Computed values

formula; symmetry; functional; result; experiment
cubic perovskite sodium zinc fluoride; -; DFT (PBEsol); "Poisson's ratio νH in the Hill approximation 0.330; aggregate compressional wave velocity VP 5.710 km/s; transverse acoustic velocity vT in polycrystalline form 2.873 km/s; Debye temperature (elastic) 410.7 K"; -
A15 V3Si; Pm-3n; optB88-vdW; computed energy band gap 0.00 eV; band gap = 0 eV (a metal, no gap)